First-principles data

When orthorhombic GaInMnO₄ in Imma is calculated with r²SCAN+U shifted to the HSE06 gap, the refractive index n (λ → ∞) is 1.98, the electronic contribution to the dielectric constant is 3.94, the RI at 589 nm is 2.05, the optical anisotropy Δn in the long-wavelength limit is 0.037, the birefringence value (Δn) at λ = 589 nm is 0.045 and the direct absorption onset at α = 1 μm⁻¹ is 2.71 eV.
We ran DFT-r2SCAN on hexagonal Ga₂Ra in P6/mmm and found that its imaginary part of the interband dielectric function at 3 eV is 12 and its imaginary part of the interband dielectric function at 5 eV is 6.7.
We ran DFT-r2SCAN on monoclinic Cr₃S₆Tl₂ in C2/m and found that its electronic DOS at the Fermi energy is 0.15 per eV per atom.
We ran DFT-HSE06 on monoclinic AcAgCl₄ in C2/m and found that its theoretical minimum direct energy gap is 4.23 eV, its theoretical electronic band gap Eg with SOC included is 4.11 eV and its theoretical smallest same-k valence-to-conduction gap with SOC is 4.22 eV.
When defect chalcopyrite CdGa₂Se₄ is calculated with r²SCAN+rVV10, the electron effective mass m* is 0.18 m0. Measurements on CdGa2Se4 (I-4) find an electron mass of 0.14 m_e (single crystal, 13 K, analysis of measured exciton spectra).
We ran DFT-r2SCAN on trigonal Ca₃Cr₂H₁₂ in P-3m1 and found that its nearest-neighbour Cr–H distance is 1.70 angstrom and its nearest-neighbour Ca–H distance is 2.36 angstrom.
We ran DFT-r2SCAN on tetragonal CoLa₂Mg₂ in P4/mmm and found that its color coordinate L* is 78, its color coordinate a* is 3, its b* is 7 and its C*ab is 7.
We ran DFT-r2SCAN on Zr2ON2 in P1 and found that its Zr 4d orbital occupancy per atom is 1.9, its DOS-weighted average of E − E_VBM over occupied Zr 4d states is -3.12 eV, its O 2p orbital occupancy per atom is 4.9, its DOS-weighted average of E − E_VBM over occupied O 2p states is -3.88 eV, its N 2p orbital occupancy per atom is 4.2 and its DOS-weighted average of E − E_VBM over occupied N 2p states is -2.02 eV.